GGA-PBEsol run on Ti2CN (space group Pmmn) finished: volume = 10 Å³/atom
GFN1-xTB (tight binding) run on Mo2CoS4 (space group C2/m, monoclinic), -1.5% isotropic strain within the (010) plane finished: volume = 16 Å³/atom; vs experiment: unstrained Mo2CoS4 (C2/m): volume = 15.82 Å³/atom (diffraction)
r²SCAN run on InAl3AsBi3 (space group Cm) finished: volume = 31 Å³/atom
WC+SOC run on zincblende tin carbide finished: calculated band gap = 0.7 eV